* As1 Co1 O4 in #74: PET-OMat-S (machine-learned potential) lowest optical-branch frequency at the BZ center (negative for an imaginary mode) 130.3 1/cm
* Al3 Hf2 Ru1 in #166, neutral aluminum-on-ruthenium antisite, 24 atoms/cell: r²SCAN DOS within ~0.4 eV of EF 0.633 states/eV per atom
* Ag1 Ca4 Pd3 in #25: r²SCAN average volume per atom 24.1 Å³ per atom
* In1 Pu2 Rh2 in #127: HSE06 DOS within ~0.2 eV of EF 0.362 states/eV per atom, spin polarisation of the electronic states near the Fermi level -2.56 %, highest spin moment of any atom 4.679 μB
* Fe2 Ge1 O5 in #63: SevenNet-l3i5 (machine-learned potential) lowest optical-branch frequency at the BZ center (negative for an imaginary mode) 104.8 1/cm
* Au4 Ta1 in #139, (110)-oriented surface, 6.2 Å thick: PBEsol DOS within ~0.2 eV of EF 0.507 states/eV per atom
* K1 Na2 O3 P1 S1 in #8, neutral phosphorus vacancy, 32 atoms/cell: HSE06 average outward displacement of the defect's nearest neighbors -0.074 Å, maximum atomic displacement in the host lattice 1.954 Å
* MgZnAl4O8 in R3m, N substituting for O (next to 2 Al, 1 Mg and 1 Zn), 1 in 16: MS0 calculated widest DOS gap near the Fermi level EF 2.024 eV, calculated energy gap between occupied and unoccupied states 1.242 eV
* Au1 Bi1 O1 S1 in #67, neutral hydrogen at an interstitial site, 32 atoms/cell: LDA DOS within ~0.4 eV of EF 0.101 states/eV per atom
* Ga3 In5 Se8 in #6, neutral gallium vacancy (site 1 of 3), 32-atom supercell, referenced to the pure elements: r2SCAN+D3(BJ)-ATM (remark: doubtful: it includes the strain energy of another functional's geometry) E_f 2.50 eV
* Al4 V5 in #139, (110)-oriented surface, 18.4 Å thick: r2SCAN+D3(BJ) calculated band gap Eg 0.00 eV
* Al1 Ga1 Pd1 in #107, (100)-oriented surface, 10.0 Å thick: LDA DOS within ~0.2 eV of EF 0.256 states/eV per atom
* hexagonal close-packed ruthenium metal, (10-11)-oriented surface, 6.1 Å thick: EAM (force field) surface energy per unit area 2.98 J m-2
* Fe1 Ni1 Pt2 in #123, tin substituting for nickel, on 1 of 8 sublattice sites: MS1 DOS within ~0.4 eV of EF 0.684 states/eV per atom, spin polarisation of the electronic states near the Fermi level -58.52 %, highest spin moment of any atom 3.381 μB
* Cu5AgO2 in Cm: PBEsol average volume per atom 11.6 Å³ per atom
* Ga2 N1 Ta3 in #213, (001)-oriented surface, 5.2 Å thick: PBEsol work function Φ 3.92 eV
* Ge2 O7 Sn1 Zn1 in #5, aluminum substituting for tin, on 1 of 4 sublattice sites: PBEsol net spin magnetization integrated over the cell 0.999 μB, highest spin moment of any atom 0.096 μB
* Mn5CuGe2 in Amm2: r²SCAN density 7.575 g/cm^3, average distance from each atom to its closest neighbor 2.597 Å, a-axis lattice constant 4.312 Å, cell parameter along the b axis 5.360 Å, c-axis lattice parameter 9.173 Å, average distance from Mn to its 12 nearest neighbors 2.658 Å
* zinc silicate phase II, zirconium substituting for zinc, on 1 of 8 sublattice sites: HSE12s (remark: doubtful) calculated widest DOS gap near the Fermi level EF 2.783 eV; vs observed: undoped Zn2SiO4 (willemite, R-3): band gap = 5.4 eV
* Ag1 Al1 S1 Te1 in #24, bromine substituting for tellurium, on 1 of 8 sublattice sites: HSE06 (remark: doubtful: it includes the strain energy of another functional's geometry) energy of substitution 1.14 eV
* Al2 As1 B3 P4 in #160: r²SCAN average electron effective mass 0.40 m_e
* YInSe2 in R3m: PBEsol (remark: doubtful: the gap is so narrow that the bands may be inverted) hole effective mass (harmonic mean over directions) 0.211 m_e
* M'-yttrium tantalate in #13, silver substituting for tantalum, on 1 of 4 sublattice sites: r²SCAN calculated widest DOS gap near the Fermi level EF 3.066 eV, calculated energy gap between occupied and unoccupied states 0.913 eV; vs observed: YTaO4 (P2/c): optical gap = 5.1 eV (at an unstated temperature, from absorption and luminescence, on a powder)
* Ir5Rh4 in Immm, (010) surface, 8.1 Å film: HSE06 work function Φ 4.54 eV